First-principles data

[GFN1-xTB (tight binding)] ZrSi2N4 in R3m, +3.6% biaxial strain in the (0001) plane, other dimensions held (remark: doubtful: it relaxed to a cell whose proportions differ from the given one's by over 8%): computed Eg (direct) = 1.184 eV
[PBE] Ge2N2O in Cmc21, #36, (001) biaxial strain, ε = +3%: computed Eg (direct) = 2.102 eV
[LDA] AuGaF4 in Cmmm (remark: doubtful: the gap is so narrow that the bands may be crossed or inverted): computed Eg (direct) = 0.205 eV
[GW (G0W0@PBE)] elpasolite Cs2LiYCl6: computed Eg (direct) = 7.753 eV [experimental value: band gap 7.5 eV (estimate from optical spectroscopy)]